stannite SnHgCu₂Te₄ was studied in SOGGA (remark: without LO-TO splitting), where its highest phonon wavenumber at q = 0 (without LO–TO splitting) equals 188 cm^-1.

Zn₆CdSe₇ (space group R3m, #160) was studied in HSE06, where its calculated min. direct gap equals 1.954 eV.

Within PET-OMat-S (machine-learned potential), InCdMg (space group F-43m, #216) is found to have a highest phonon frequency at q = 0 for the cell used in the calculation of 183.2 cm^-1.

Co₈Pd (space group I4/mmm, #139) (+2% biaxial strain in the (001) plane) was studied in r2SCAN, where its net spin moment equals 1.7 μ_B/atom.

CuTaTi₂ (space group P4/mmm, #123) was studied in PBEsol (remark: doubtful: the cell is unstable against strain in DFT), where its elastic tensor component C11 equals 154.5 GPa, its elastic tensor component C12 equals 175.9 GPa, its elastic tensor component C13 equals 122.1 GPa, its elastic tensor component C33 equals 164.2 GPa and its elastic tensor component C44 equals 74.69 GPa.

Within PET-OMAD-S (machine-learned potential), Mn (space group R-3m) (+2% biaxial strain in the (0001) plane) (remark: without LO-TO splitting) is found to have a highest phonon wavenumber at q = 0 (without LO–TO splitting) of 304 cm^-1.

Ti4CuGaC2 (space group P-6m2) was studied in r2SCAN, where its density of states within about 0.2 eV of the Fermi energy equals 0.670 states/eV per atom.

PtHgCl₆ (space group C2/m, #12) (-3% uniaxial strain along [001]) was studied in HSE06+D3, where its calculated band gap equals 2.6 eV.

NaKCsSb (space group P-3m1, #164) was studied in HSE06 (remark: without LO-TO splitting), where its highest phonon wavenumber at q = 0 (without LO–TO splitting) equals 143 cm^-1.

Within r2SCAN, MoTa₃O₆ (space group R3, #146) (on the lattice of V3MoO6) is found to have a mean nearest-neighbor separation of 1.977 angstrom and an average of the 6 shortest interatomic distances from the Ta site of 2.048 angstrom.

Within PBEsol, VMn₂O₄ (space group C2/m, #12) (remark: not the ground state; without LO-TO splitting) is found to have a highest phonon wavenumber at q = 0 (without LO–TO splitting) of 623 cm^-1.

Within r2SCAN, Ba3SrN4I2 (space group P1) is found to have a lowest optical-branch frequency at the BZ center (negative for an imaginary mode) of 53.37 cm^-1.

Sn₇Pd₅ (space group I4mm, #107) (-4.5% uniaxial strain along [100]) was studied in HSE06, where its calculated band gap equals 0.0 eV.

SnZn₂GeP₄ (space group I-4, #82) was studied in HSE06, where its highest phonon frequency at q = 0 for the cell used in the calculation equals 380.8 cm^-1.

CsRbLi2Zn2O4 (space group C222) (+1% uniaxial strain along [001]) was studied in HSE06, where its calculated min. direct gap equals 4.076 eV.

magnesium oxide (MgO) (space group R3m, #160) was studied in rigid-ion Morse (force field) (remark: without LO-TO splitting), where its highest phonon wavenumber at q = 0 (without LO–TO splitting) equals 683 cm^-1. In experiments on MgO (rocksalt, Fm-3m), the highest zone-centre phonon is 396.5 cm⁻¹ (single crystal, 295 K, infrared reflectance).